Rb2MgCdF6 (space group Fm-3m), neutral Rb vacancy, 30-atom cell
functional: HSE06
remark: doubtful: the run may have ended in a false, metastable or unconverged electronic or spin state
calculated widest band gap in the vicinity of the Fermi level: 6.888 eV
calculated ε(lowest unoccupied) − ε(highest occupied): 0.000 eV
highest spin moment of any atom: 0.111 μ_B

rock-salt NbC (space group Fm-3m), Cu substituting for Nb, 1 in 16
functional: MACE-MPA-0 (machine-learned potential)
substitutional energy: 3.68 eV

intermetallic BaZn<sub>2</sub>Bi<sub>2</sub> (space group #164), (10-11) face, 3.6 Å film
functional: PET-OMat-S (machine-learned potential)
specific surface energy: 0.27 J m-2

LaRh<sub>2</sub>SbAs (space group #129)
functional: PBEsol
average volume per atom: 19.8 Å3/atom

AgCuHgSiS4 (space group I-4)
functional: r2SCAN
a-axis lattice constant: 5.574 Å
c-axis lattice parameter: 10.66 Å
density ρ: 5.300 g/cm³
average nearest-neighbour interatomic distance: 2.268 Å
shortest interatomic contact: 2.145 Å

La2RuCo3 (space group P63/mmc), (10-10) surface, 8.9 Å film
functional: PBEsol
specific surface energy: 1.26 J m-2

In8Te3Se4S (space group P3m1), Bi substituting for Se (site 3 of 4), 1 in 12
functional: r²SCAN+D3(BJ)-ATM
remark: doubtful: the moment doesn't fit the electron count, so bands are partly filled on this k-mesh
total magnetization of the cell: 0.556 μ_B
highest spin moment of any atom: 0.101 μ_B

In2Au4SbBi (space group I4/mmm), neutral In vacancy, 32-atom cell
functional: HSE06
electronic DOS in a window of about ±0.4 eV centered on the Fermi energy: 0.343 states/eV per atom

Nb<sub>4</sub>GaC<sub>2</sub>P (space group #187), neutral missing P atom, 32-atom cell
functional: PBEsol
electronic DOS in a window of about ±0.4 eV centered on the Fermi energy: 0.412 states/eV per atom

Z phase (NbCrN), B-for-N substitution, 1 in 8
functional: r2SCAN
a-axis lattice constant: 3.028 Å
c-axis lattice parameter: 7.353 Å
mean dopant–neighbour distance over the 6 closest atoms: 2.163 Å
change in average atomic volume: 1.196 %

rubidium manganese fluoride Rb<sub>2</sub>MnF<sub>5</sub> (space group #123)
functional: HSE06
calculated widest band gap in the vicinity of the Fermi level: 4.156 eV
calculated ε(lowest unoccupied) − ε(highest occupied): 4.156 eV
highest spin moment of any atom: 3.461 μ_B
observed: ordered moment = 3.3 μB (for Mn, give or take 0.1, by neutron diffraction, on a powder)

Nb<sub>4</sub>AlC<sub>3</sub> MAX phase, Cd-for-Nb substitution (3-fold site), 12.5% Cd
functional: BEEF-vdW
electronic DOS in a window of about ±0.4 eV centered on the Fermi energy: 0.318 states/eV per atom

intermetallic Ag<sub>4</sub>CuIn (space group #123), neutral missing Cu atom, 24-atom cell, from the pure elements
functional: PBEsol
energy of formation: 0.51 eV

YScGe<sub>2</sub>O<sub>7</sub> (space group #5), neutral missing O atom (site 2 of 4), 33-atom cell, from the pure elements
functional: r2SCAN
energy of formation: 4.28 eV

GaAl<sub>5</sub>As<sub>3</sub>Sb<sub>3</sub> (space group #8), neutral missing Sb atom (site 3 of 3), 24-atom cell
functional: PBEsol
remark: doubtful: it relaxed to a cell whose proportions differ from the given one's by over 8%
total magnetization of the cell: 0.332 μ_B
highest spin moment of any atom: 0.032 μ_B

InAl<sub>2</sub>Ga<sub>3</sub>PAs<sub>5</sub> (space group #8)
functional: GFN1-xTB (tight binding)
polycrystalline longitudinal sound velocity: 4.439 km/s
transverse wave speed c<sub>T</sub> in a polycrystalline solid: 2.375 km/s
Debye temperature from elastic wave velocities: 277.1 K

barium platinum silicide Ba<sub>2</sub>PtSi (space group #38)
functional: optB86b-vdW
remark: doubtful
⟨v<sub>F</sub>⟩: 3.133 10⁵ m/s

intermetallic LaIrAuGa<sub>2</sub> (space group #129), (1 0 0) face, 8.6 Å film
functional: r2SCAN
electronic DOS in a window of about ±0.2 eV centered on the Fermi energy: 0.533 states/eV per atom

Ga2S3 (space group Cm), Ge substituting for Ga (site 4 of 4), 1 in 12
functional: r2SCAN
total magnetization of the cell: 1 μ_B
highest spin moment of any atom: 0.188 μ_B

ordered Y<sub>3</sub>Sc<sub>0.5</sub>Al<sub>0.5</sub>N<sub>4</sub> (space group #166), neutral missing N atom (site 1 of 4), 48-atom cell, from the pure elements
functional: r2SCAN
energy of formation: 3.72 eV

BaPt3Cu2 (space group P6/mmm), neutral Cu vacancy, 36-atom cell, from the pure elements
functional: PET-MAD-S 1.6 (machine-learned potential)
energy of formation: 0.85 eV

intermetallic HfTaAl<sub>4</sub> (space group #216), neutral Al-on-Ta antisite, 24-atom cell
functional: LDA
electronic DOS in a window of about ±0.4 eV centered on the Fermi energy: 0.468 states/eV per atom

calcium cadmium iodide CaCdI<sub>4</sub> (space group #12)
functional: r²SCAN+D3(BJ)+SOC
formation energy per atom: -1.51 eV/atom

intermetallic V<sub>5</sub>Al (space group #65), (1 0 0) face, 6.4 Å film
functional: r2SCAN
electronic DOS in a window of about ±0.2 eV centered on the Fermi energy: 1.193 states/eV per atom

intermetallic MgPtPd<sub>4</sub> (space group #65), (1 0 0) face, 7.8 Å film
functional: r²SCAN+SOC
work function φ: 4.70 eV

intermetallic V<sub>2</sub>Mo<sub>5</sub> (space group #12), (1 0 0) face, 9.6 Å film
functional: vdW-DF3-opt1
calculated bandgap energy: 0.00 eV

hafnium palladium silicide HfPdSi (space group #11), (0 1 0) face, 5.8 Å film
functional: HSE06
calculated bandgap energy: 0.00 eV

ordered InSe<sub>0.75</sub>S<sub>0.25</sub> (space group #6)
functional: HSE12
calculated direct gap E<sub>g</sub>,dir: 1.628 eV

sodium strontium arsenide NaSrAs (space group #216), (1 1 0) face, 12.6 Å film
functional: rVV10
electron affinity χ: 3.13 eV

zinc gallium aluminum oxide ZnGaAlO<sub>4</sub> (space group #74)
functional: HSE06
calculated bandgap energy: 5.04 eV

yttrium lutetium tantalum oxide YLu<sub>2</sub>TaO<sub>7</sub> (space group #63), neutral missing Y atom, 44-atom cell
functional: HSE06
calculated widest band gap in the vicinity of the Fermi level: 3.565 eV
calculated ε(lowest unoccupied) − ε(highest occupied): 0.000 eV
total magnetization of the cell: 3 μ_B
highest spin moment of any atom: 0.774 μ_B

scandium nickel phosphide ScNi<sub>8</sub>P<sub>2</sub> (space group #12)
functional: vdW-DF3-opt1
electronic DOS in a window of about ±0.4 eV centered on the Fermi energy: 0.820 states/eV per atom